Simulation summary

Within GW (G0W0@LDA), AlTaO4 (P-4m2) (at 6 GPa) is found to have a calculated smallest direct gap of 5.012 eV.

Within DFT-r2SCAN, monoclinic ScYBN3 (#12) is found to have a calculated smallest direct gap of 1.055 eV.

orthorhombic AlInPAs (#25) (ε_biax = -1.2% in the (001) plane) was studied in revPBE, where its calculated smallest direct gap equals 0.994 eV.

orthorhombic Zn2CdO3 (#44) (ε_biax = -1.5% in the (001) plane) was studied in HSE06@PBE, where its calculated smallest direct gap equals 1.724 eV.

TiWO5 (Pm) was studied in DFT-HSE06, where its calculated smallest direct gap equals 2.473 eV.

Within HSE06@PBE, monoclinic Pb6TeS2Se3 (#8) is found to have a calculated smallest direct gap of 1.071 eV.

Within HSE06@PBE, trigonal GaAlIn2SSe3 (#156) (uniaxially strained by -1.6% along [1-100]) is found to have a calculated smallest direct gap of 1.441 eV.

Within DFT-PBE, monoclinic Be2Na2O3 (#14) (shear strain of +3.38% between the [001] and [010] directions) is found to have a calculated smallest direct gap of 4.434 eV.

InGaAlAs3 (P3m1) was studied in GW (G0W0@PBE), where its calculated smallest direct gap equals 0.606 eV.

Experimentally, RbI (rocksalt, Fm-3m) at ambient pressure has a band gap of 6.1 eV. hexagonal RbI (#194) (1 GPa, wurtzite starting geometry) was studied in B3LYP, where its calculated smallest direct gap equals 5.087 eV.

Experimentally, AlN (F-43m) has a smallest direct gap of 5.93 eV (film, spectroscopic ellipsometry). cubic zinc-blende AlN (lattice parameters set to GaN values) was studied in DFT-PBE, where its calculated smallest direct gap equals 3.159 eV.

cubic PtZrGe (#216) (under an applied pressure of 6 GPa) was studied in PBE0, where its calculated smallest direct gap equals 3.269 eV.

Within PW91, InCl2 (Pnna) is found to have a calculated smallest direct gap of 2.539 eV.

In experiments on Sc2CdS4 (Fd-3m), the optical gap is 2.3 eV (spinel, optical absorption). Within SCAN, cubic Sc2CdS4 (#227) is found to have a calculated smallest direct gap of 1.338 eV.

Within GW (G0W0@PBE), trigonal Al4Se3S (#156) is found to have a calculated smallest direct gap of 3.355 eV.

In experiments on GaAl3O6 (alloy, R-3c), the band gap is 7.88 eV (film, XPS energy-loss onset). GaAl3O6 (R3) (+1.5% biaxial strain in the (0001) plane) was studied in DFT-r2SCAN, where its calculated smallest direct gap equals 5.428 eV.

ScAlP2 (P3m1) (at 1 GPa) was studied in DFT-HSE06, where its calculated smallest direct gap equals 2.688 eV.

In experiments on ZrBaO3 (Pm-3m), the smallest direct gap is 4.89 eV (cubic perovskite, UV-visible transmittance). cubic ZrBaO3 was studied in GW (G0W0@PBE), where its calculated smallest direct gap equals 4.852 eV.

monoclinic Al6N5P (#8) was studied in DFT-PBEsol, where its calculated smallest direct gap equals 0.616 eV.

When Al0.5In0.5N (alloy, wurtzite, P63mc) is measured, the optical gap is 2.56 eV (film, sputtered on sapphire, degenerate n-type 10^20-10^21 cm-3, Burstein-Moss shifted). monoclinic InAlN2 (#8) (lattice parameters set to InGaN2 values) was studied in DFT-PBE, where its calculated smallest direct gap equals 0.916 eV.

Within DFT-HSE06, orthorhombic TaScPb2O6 (#25) (lattice parameters set to Ba2ScTaO6 values) is found to have a calculated smallest direct gap of 3.825 eV.

In the lab, unstrained CdSe (zincblende, F-43m) shows a band gap of 1.7 eV (300 K). Within PBE0, zinc-blende CdSe (#216) (+1% [110] uniaxial strain, lateral dimensions fixed) is found to have a calculated smallest direct gap of 2.002 eV.

Within DFT-PBE, Ca3Ga2N4 (C2/c) is found to have a calculated smallest direct gap of 1.917 eV.

TiSi3O8 (C2) was studied in RPBE, where its calculated smallest direct gap equals 4.446 eV.